{"compound": "CdGa2S2Se2", "space_group": "P1", "system": "on the lattice of MnGa2S2Se2", "method": "LC-ωPBE", "calculated band gap [eV]": 7.83, "experiment": "unstrained CdGa2S2Se2 (phase not stated): band gap 2.67 eV (300 K, direct, absorption)"}
{"compound": "X2-yttrium oxyorthosilicate", "system": "under biaxial strain of +0.5% in the (010) plane", "method": "CAM-B3LYP", "calculated band gap [eV]": 9.66, "experiment": "unstrained Y2SiO5 (C2/c): optical gap 6.69 eV (8 K)"}
{"compound": "KAlBiH", "space_group": "P3m1", "method": "r2SCAN50", "calculated band gap [eV]": 3.59}
{"compound": "HfO2", "space_group": "P42/nmc", "method": "r2SCAN0", "calculated band gap [eV]": 7.49, "experiment": "HfO2 (phase not stated): band gap 5.93 eV"}
{"compound": "Al4Cu5Pt", "space_group": "P3m1", "system": "-3.6% biaxial strain in (0001), no Poisson relaxation", "method": "TM", "calculated band gap [eV]": 0.00}
{"compound": "Hf2Se3", "space_group": "C2/m", "system": "at the lattice parameters of Hf2S3", "method": "PBEsol", "calculated band gap [eV]": 0.00}
{"compound": "Ag4Ge2S4SeTe", "space_group": "Cm", "system": "under biaxial strain of +2% in the (001) plane", "method": "AM05", "calculated band gap [eV]": 0.43}
{"compound": "CaMgSb", "space_group": "I4/mmm", "method": "PBEsol", "calculated band gap [eV]": 0.00}
{"compound": "Ba2O5Sc2", "space_group": "C2/m", "method": "r2SCAN", "calculated band gap [eV]": 4.12}
{"compound": "Br3I3Rb2Zr", "space_group": "R-3m", "system": "pressure: 1 GPa", "method": "LDA", "calculated band gap [eV]": 1.67}
{"compound": "Ti8FeCo3In4", "space_group": "P1", "system": "at 8 GPa", "method": "HSE06", "calculated band gap [eV]": 0.00}
{"compound": "Al4CoLa2Ru3", "space_group": "P-4m2", "system": "at the lattice parameters of La2Ru3CoGa4", "method": "HSE12s", "calculated band gap [eV]": 0.00}